## ZrNbPd₁₂Sb₂ [I4/mmm]
r²SCAN results
V/N: 16.0 Å³ per atom

## Fe₅CoRh₂ [I4/mmm], -1.5% biaxial strain in the (001) plane
HISS results
V/N: 12.8 Å³ per atom

## Ga3Al4P6As [R3m]
GFN1-xTB (tight binding) results
V/N: 22.0 Å³ per atom

## IrCo₃Ag [R3m]
SevenNet-l3i5 (machine-learned potential) results
V/N: 13.3 Å³ per atom

## LuSiO [R3̄m]
PBEsol results
V/N: 15.9 Å³ per atom

## Ta₃Ni [Pm3̄n]
r²SCAN results
V/N: 16.3 Å³ per atom

## HHgOF [Pmn2₁]
PBEsol results
V/N: 12.4 Å³ per atom
observed: HHgOF (P212121): volume 12.59 Å³/atom (diffraction)

## Sn₃Si₄C₂Ge₅ [R3m]
r²SCAN results
V/N: 20.8 Å³ per atom